RbPBr₆ (C2/m), under biaxial strain of -1.5% in the (001) plane by HSE06 hybrid DFT => calculated minimum direct band gap 1.713 eV, strain energy per atom 0.371 meV/atom, average in-plane stress (tensile positive) -0.114 GPa
AuBiF₄ (gold bismuth fluoride) (I4₁/amd) by DFT (PBEsol) => calculated minimum direct band gap 1.730 eV
ilmenite-type sodium niobium oxide (R-3), under biaxial strain of -1% in the (0001) plane by HSE06 hybrid DFT => calculated minimum direct band gap 5.719 eV [measured: unstrained NaNbO3 (Pbcm): smallest direct gap 4.45 eV (295 K, spectroscopic ellipsometry)]
VPtO₄ (vanadium platinum oxide) (I4₁md) by HSE06 hybrid DFT (remark: not the ground state) => calculated minimum direct band gap 2.552 eV, maximum local spin moment 0.876 μB
calcium disulfide (I4/mcm), using the BaS₂ cell parameters by DFT-LDA => calculated minimum direct band gap 1.572 eV
Cd₅SSeTe₃ (R3m) by HSE06 hybrid DFT => calculated minimum direct band gap 0.985 eV
Mg₃ZnSi₂O₈ (Cm), +2% [001] uniaxial strain by DFT-LDA => calculated minimum direct band gap 3.690 eV
PbLa2SnO6 (R3) by r2SCAN+rVV10 => calculated minimum direct band gap 3.206 eV
PdPbF₆ (palladium lead fluoride) (R-3m) by DFT (PBEsol) => calculated minimum direct band gap 1.695 eV
In₃Al₃Sb₂As₄ (P3m1) by B1WC => calculated minimum direct band gap 0.999 eV
AgBa₂TlI₆ (silver barium thallium iodide) (R3), using the KBa₂TlI₆ cell parameters by HISS => calculated minimum direct band gap 4.497 eV
Sr2SnI6 (C2/m), +3% biaxial strain in the (001) plane, other dimensions held by DFT-LDA => calculated minimum direct band gap 2.410 eV
tetradymite-type Te₂Bi₂Se by HSE06+D3 => calculated minimum direct band gap 0.639 eV [measured: band gap 0.28 eV (kawazulite, rhombohedral tetradymite-type, 295 K, infrared transmission)]
Li₂HgSnSeTe₃ (Cm), +1.6% [010] uniaxial strain by HLE16 => calculated minimum direct band gap 0.962 eV
InGa₃Te₃S (P3m1), under biaxial strain of -1% in the (0001) plane by HSE06+D3 => calculated minimum direct band gap 1.489 eV, strain energy per atom 1.929 meV/atom, average in-plane stress (tensile positive) -0.944 GPa
PtN2O2 (R-3m), +4.5% biaxial strain in the (0001) plane, other dimensions held by PBEsol0 => calculated minimum direct band gap 4.132 eV
vacancy-ordered double perovskite Rb2SnCl6 (Fm-3m), +2% uniaxial strain along [001], other dimensions held by r2SCAN meta-GGA => calculated minimum direct band gap 3.034 eV [measured: unstrained Rb2SnCl6 (Fm-3m): optical gap 4.42 eV (powder, diffuse reflectance)]
BaRaPd₂O₆ (barium radium palladium oxide) (P3m1) by DFT (PBEsol) => calculated minimum direct band gap 1.709 eV
Ge7S5SeTe (R3m) by mBEEF => calculated minimum direct band gap 0.457 eV
Sn₂TiS₂Se₄ (P-3m1), under biaxial strain of -1.5% in the (0001) plane by HSE06+D3(BJ) => calculated minimum direct band gap 0.676 eV, strain energy per atom 5.370 meV/atom, average in-plane stress (tensile positive) -2.531 GPa
Ga₅As₄Sb (R3m) by HSE06 hybrid DFT => calculated minimum direct band gap 0.409 eV, hole conductivity effective mass (directional harmonic mean) 0.142 mₑ
CsNCO (R3m) by HSE06 hybrid DFT => calculated minimum direct band gap 5.775 eV
Mg₂LaHgP₃ (magnesium lanthanum mercury phosphide) (P6₃/mmc), +2.4% [11-20] uniaxial strain, lateral dimensions fixed by HSE06 hybrid DFT => calculated minimum direct band gap 0.449 eV, strain energy per atom 6.353 meV/atom, uniaxial stress σ (positive in tension) 3.463 GPa
Rb₂BaThSe₄ (rubidium barium thorium selenide) (P2/m) by HISS => calculated minimum direct band gap 2.991 eV